| Formula | Space group | System | Theory | Remark | Result | experiment |
|---|---|---|---|---|---|---|
| Ge7C | P-43m | - | DFT (LDA) | - | calculated Eg 0.00 eV | - |
| hafnium titanium zirconium oxide (HfTiZr2O8) | I-42m | under biaxial strain of +1.5% in the (110) plane, other dimensions fixed | DFT (PBE) | - | softest optical mode frequency at q = 0 (negative if unstable) 78.59 cm⁻¹; one-third of the trace of the high-frequency dielectric tensor 5.568; directionally averaged long-wavelength refractive index 2.360 | - |
| ST12 germanium | - | - | DFT (PBE) | - | cell parameter a 6.025 Å; lattice parameter c 7.123 Å; theoretical density 5.597 g cm⁻³; mean NN distance 2.521 Å; shortest interatomic distance involving Ge 2.521 Å | a = 5.93, c = 6.98 Å (γ, tP12, metastable, decompressed from β-Ge), density 5880 kg/m³ (γ, tP12, metastable, decompressed from high pressure) |
| VTaNbC3 | C2/m | C2/m order with 56% unlike pairs | DFT (r2SCAN) | - | density of states within about 0.4 eV of the Fermi energy 0.417 states/eV per atom; E_rel (reference: C2/m ordering, 67% unlike pairs) 1.339 meV atom⁻¹ | - |
| magnesium bismuth selenide (Mg4Bi2Se) | P4/mmm | - | DFT (PBEsol) | - | average volume per atom 28.0 Å^3/atom | - |
| yttrium indium gallium oxide (YIn2GaO6) | R3 | [1-100] axis strained by +2%, remaining dimensions unchanged | PET-OMat-S+D3(BJ) (machine-learned potential) | - | ΔE vs. the undeformed cell 3.942 meV atom⁻¹; σ_uniaxial (tensile > 0) 5.045 GPa | - |
| strontium barium zirconium oxide (SrBaZr2O6) | Amm2 | - | hybrid DFT (HSE06) | - | calculated lowest direct bandgap 5.106 eV | - |
| lead zirconium iron oxide (Pb2ZrFeO6) | Fm-3m | - | DFT (PBEsol) | - | total magnetic moment per atom 0.20 Bohr magnetons per atom | - |
| BiAl3O6 | R3 | - | DFT (PBE) | without LO-TO splitting | ω_max(Γ) 712 cm⁻¹ | - |
| Zr2SSe3 | P3m1 | - | GFN1-xTB (tight binding) | doubtful: it relaxed to a cell whose proportions differ from the given one's by over 8% | B0 42 GPa | - |
| InB3N4 | P3m1 | - | SevenNet-l3i5 (machine-learned potential) | - | formation energy -0.30 eV/atom | - |
| intermetallic Ti2Ta2Co5Ni | P4mm | - | DFT (r2SCAN) | - | total magnetic moment per atom 0.56 Bohr magnetons per atom | - |
| rutile TiO2 | P42/mnm | - | DFT (r2SCAN) | - | average volume per atom 10.5 Å^3/atom | volume 10.41 Å³/atom (diffraction) |
| Sb4GaVSe10 | Cm | - | DFT (PBE) | - | Se-site bond distance averaged over the first neighbor shell 2.605 Å | - |
| ScInN2 | Amm2 | - | DFT (r2SCAN) | - | effective mass of electrons 0.40 m₀ | - |
| hafnium indium nitride (HfIn3N4) | Pm-3m | using the HfTi3N4 cell parameters | r2SCAN+SOC | - | density of states within about 0.2 eV of the Fermi energy 0.211 states/eV per atom | - |
| La4FeCuO8 | Cmmm | +1.6% biaxial strain in the (010) plane | DFT (PBE) | doubtful | density of states within about 0.4 eV of the Fermi energy 0.068 states/eV per atom; spin polarization around the Fermi energy 40.01 % | - |
| CsSb2Se4 | P-1 | - | DFT (PBEsol) | - | average volume per atom 29.9 Å^3/atom | - |
| Ba2CoB6O12 | R-3 | - | PBE+U | - | total magnetic moment per atom 0.14 Bohr magnetons per atom | - |
| Zn2SeTe | P3m1 | - | DFT (PBEsol) | - | average volume per atom 25.2 Å^3/atom | - |
| LiSrZrNbO6 | F-43m | - | DFT (PBEsol) | - | calculated lowest direct bandgap 2.406 eV | - |
| TaWS4 | P-3m1 | +2.4% biaxial strain in the (0001) plane | PBE+D3(BJ) | doubtful | density of states within about 0.4 eV of the Fermi energy 0.325 states/eV per atom | - |
| rutile tin(IV) oxide | - | - | PBE0@PBE | - | calculated Eg 3.44 eV | band gap 3.6 eV (n-type) |
| zinc tin oxide (ZnSnO2) | P21/m | - | rev-vdW-DF2 | - | average of the 4 shortest interatomic distances from the Zn site 2.042 Å | - |
| KLiTaNbSe6 | R3 | - | SevenNet-0+D3(BJ) (machine-learned potential) | - | formation energy -0.75 eV/atom | - |
| aluminum vanadium oxide (AlVO3) | Pm-3m | - | DFT (r2SCAN) | - | total magnetic moment per atom 0.40 Bohr magnetons per atom | - |
| TiAl2 | Cmmm | +1.5% biaxial strain in the (001) plane | PET-OMat-S (machine-learned potential) | - | average volume per atom 16.2 Å^3/atom | unstrained TiAl2 (Cmmm): volume 16.09 Å³/atom (diffraction) |
| Cd4SnSiO8 | P2/m | on the lattice of Cu4SnSiO8 | DFT (PBE) | - | calculated Eg 1.28 eV | - |
| RbK2MnF7 | P4/mbm | - | PBE+U | - | largest local magnetic moment (spin contribution) 2.960 Bohr magnetons | - |
| trizinc tellurate | R3 | (0001)-plane biaxial strain: -3.6% | DFT (PBE) | - | calculated lowest direct bandgap 1.333 eV | - |
| RbCl | Pm-3m | -0.5% biaxial strain in the (110) plane | PET-OMat-S (machine-learned potential) | - | average volume per atom 31.9 Å^3/atom | unstrained RbCl (Fm-3m): volume 35.60 Å³/atom (diffraction) |
| BaCaHf2O6 | Pmm2 | - | DFT (PBE) | - | average volume per atom 14.4 Å^3/atom | - |